First-principles data

ScZrN2 (space group P4/mmm), -1.5% uniaxial strain along [110] by DFT (PBEsol) → frequency of the lowest Γ-point optical mode (negative values denote imaginary frequencies) 242.4 1/cm
monoclinic La₂O₄Sr (space group C2/m, #12) by rVV10 → frequency of the lowest Γ-point optical mode (negative values denote imaginary frequencies) 34.03 1/cm
monoclinic ordered Ge₀.₂₅Si₀.₇₅ (space group P2/m, #10) by DFT-LDA → frequency of the lowest Γ-point optical mode (negative values denote imaginary frequencies) 70.20 1/cm
Sc4SnO8 (space group C2/m), on the lattice of Ga4SnO8 by DFT (PBEsol) → frequency of the lowest Γ-point optical mode (negative values denote imaginary frequencies) 111.9 1/cm, mean electronic dielectric constant ε_∞ 4.460, n_∞ (orientational average) 2.112
tetragonal Nb₄RuV (space group P4/mmm, #123) by SevenNet-0 (machine-learned potential) → frequency of the lowest Γ-point optical mode (negative values denote imaginary frequencies) -101.0 1/cm
Y6NbSe12 (space group R-3) by r2SCAN meta-GGA → frequency of the lowest Γ-point optical mode (negative values denote imaginary frequencies) -47.09 1/cm
monoclinic Hg₂MgSe₂Te (space group Cm, #8) by r2SCAN meta-GGA → frequency of the lowest Γ-point optical mode (negative values denote imaginary frequencies) 21.97 1/cm, isotropic average of the lattice thermal conductivity tensor at room temperature 0.814 W/(m·K), Tr(κ_L)/3 at room temperature with zero isotopic mass variance 0.818 W/(m·K)
InGa3AlP5 (space group Imm2) by r2SCAN meta-GGA → frequency of the lowest Γ-point optical mode (negative values denote imaginary frequencies) 66.31 1/cm, isotropic average of the lattice thermal conductivity tensor at room temperature 35.06 W/(m·K), Tr(κ_L)/3 at room temperature with zero isotopic mass variance 36.16 W/(m·K)
rhombohedral ordered In₀.₁₂₅Ga₀.₃₇₅Al₀.₅As (space group R3m, #160) by DFT (PBEsol) → frequency of the lowest Γ-point optical mode (negative values denote imaginary frequencies) 29.33 1/cm, isotropic average of the lattice thermal conductivity tensor at room temperature 18.30 W/(m·K), lattice thermal conductivity κ_⊥ (normal to c) at room temperature 21.93 W/(m·K), Tr(κ_L)/3 at room temperature with zero isotopic mass variance 18.43 W/(m·K)
MgSnTe2 (space group R-3m) by MACE-MPA-0 (machine-learned potential) → frequency of the lowest Γ-point optical mode (negative values denote imaginary frequencies) 52.63 1/cm
trigonal C₄Mo₂SiTi (space group P3m1, #156) by HSE06 hybrid DFT → frequency of the lowest Γ-point optical mode (negative values denote imaginary frequencies) 120.1 1/cm
rhombohedral AlAs₂B (space group R3m, #160), at a pressure of 20 GPa by CHGNet 0.3.0 (machine-learned potential) (remark: doubtful: it relaxed to a cell whose proportions differ from the given one's by over 8%) → frequency of the lowest Γ-point optical mode (negative values denote imaginary frequencies) -51.70 1/cm
rhombohedral MgN₂Zr (space group R3̄m, #166), -3% isotropic strain within the (0001) plane by r2SCAN meta-GGA → frequency of the lowest Γ-point optical mode (negative values denote imaginary frequencies) 174.4 1/cm, isotropic average of the lattice thermal conductivity tensor at room temperature 26.15 W/(m·K), lattice thermal conductivity κ_⊥ (normal to c) at room temperature 30.54 W/(m·K), Tr(κ_L)/3 at room temperature with zero isotopic mass variance 27.62 W/(m·K)
rhombohedral F₃NO₄Sn₃ (space group R3, #146) by DFT (PBEsol) → frequency of the lowest Γ-point optical mode (negative values denote imaginary frequencies) 46.10 1/cm
tetragonal Al₂GaN₃ (space group P4/nmm, #129), at a pressure of 20 GPa by DFT (PBEsol) → frequency of the lowest Γ-point optical mode (negative values denote imaginary frequencies) 158.5 1/cm, isotropic average of the lattice thermal conductivity tensor at room temperature 40.76 W/(m·K), lattice thermal conductivity κ_⊥ (normal to c) at room temperature 46.71 W/(m·K), c-axis component of the lattice thermal conductivity tensor at room temperature 28.85 W/(m·K), Tr(κ_L)/3 at room temperature with zero isotopic mass variance 41.16 W/(m·K)
YAgTe2 (space group P212121) by HSE06 hybrid DFT → frequency of the lowest Γ-point optical mode (negative values denote imaginary frequencies) 29.72 1/cm
orthorhombic CoLa₂MnSi₆ (space group Amm2, #38), (001) in-plane biaxial strain of -2.25%, no out-of-plane cell relaxation by MACE-MPA-0 (machine-learned potential) → frequency of the lowest Γ-point optical mode (negative values denote imaginary frequencies) 95.35 1/cm
rhombohedral BiNaO₆Sn₂ (space group R3, #146) by DFT (PBEsol) → frequency of the lowest Γ-point optical mode (negative values denote imaginary frequencies) 122.2 1/cm, mean electronic dielectric constant ε_∞ 5.155, n_∞ (orientational average) 2.271, optical birefringence (extraordinary minus ordinary) -0.097
tetragonal CdPbS₂ (space group P4/mmm, #123) by vdW-DF-cx → frequency of the lowest Γ-point optical mode (negative values denote imaginary frequencies) 37.05 1/cm
Lu2Si2O7 (space group C2/m), at 8 GPa by r2SCAN meta-GGA → frequency of the lowest Γ-point optical mode (negative values denote imaginary frequencies) 88.71 1/cm, mean electronic dielectric constant ε_∞ 3.134, n_∞ (orientational average) 1.770 [measured: Lu2Si2O7 (C2/m): refractive index 1.74 (Ce-doped)]
tetragonal BeCa₃N₂O (space group P4/mmm, #123) by DFT (PBEsol) → frequency of the lowest Γ-point optical mode (negative values denote imaginary frequencies) 125.6 1/cm
B19 TiAu (space group Pmma), -1% biaxial strain in the (100) plane by HSE06 hybrid DFT → frequency of the lowest Γ-point optical mode (negative values denote imaginary frequencies) 78.18 1/cm
tetragonal CuIrNi (space group I4mm, #107) by r2SCAN meta-GGA → frequency of the lowest Γ-point optical mode (negative values denote imaginary frequencies) 140.1 1/cm
tetragonal ordered HgSn₀.₅Ge₀.₅Sb₂ (space group I4̄, #82) by DFT (PBEsol) → frequency of the lowest Γ-point optical mode (negative values denote imaginary frequencies) 19.54 1/cm
monoclinic Cu₂Pt (space group C2/m, #12) by EAM (force field) → frequency of the lowest Γ-point optical mode (negative values denote imaginary frequencies) 86.01 1/cm
tetragonal SnV₂ (space group I4/mmm, #139), at a pressure of 6 GPa by r2SCAN meta-GGA → frequency of the lowest Γ-point optical mode (negative values denote imaginary frequencies) 195.4 1/cm
orthorhombic C₂Hf₃N₂Nb (space group Cmmm, #65) by PET-OMat-S (machine-learned potential) → frequency of the lowest Γ-point optical mode (negative values denote imaginary frequencies) 78.41 1/cm
monoclinic ordered Cd₀.₂₅Zn₀.₇₅Se₀.₇₅Te₀.₂₅ (space group Cm, #8), ε_[001] = -1.5%, uniaxial by r2SCAN meta-GGA → frequency of the lowest Γ-point optical mode (negative values denote imaginary frequencies) 32.24 1/cm
trigonal HfO₆SnTi (space group P312, #149) by r2SCAN meta-GGA → frequency of the lowest Γ-point optical mode (negative values denote imaginary frequencies) 61.27 1/cm, mean electronic dielectric constant ε_∞ 5.059, n_∞ (orientational average) 2.249, optical birefringence (extraordinary minus ordinary) -0.205
Ga5PAs4 (space group R3m) by DFT (PBEsol) → frequency of the lowest Γ-point optical mode (negative values denote imaginary frequencies) 44.44 1/cm
n = 3 Ruddlesden–Popper O₁₀Sr₄Ti₃, +0.5% isotropic strain within the (001) plane by DFT (PBEsol) → frequency of the lowest Γ-point optical mode (negative values denote imaginary frequencies) -54.90 1/cm, mean electronic dielectric constant ε_∞ 5.655, n_∞ (orientational average) 2.378, optical birefringence (extraordinary minus ordinary) -0.043 [measured: unstrained O10Sr4Ti3 (I4/mmm): electronic permittivity 4.7 (powder, infrared reflectivity fit)]
LaMo2Ga2C (space group P4/mmm) by r2SCAN meta-GGA → frequency of the lowest Γ-point optical mode (negative values denote imaginary frequencies) 125.8 1/cm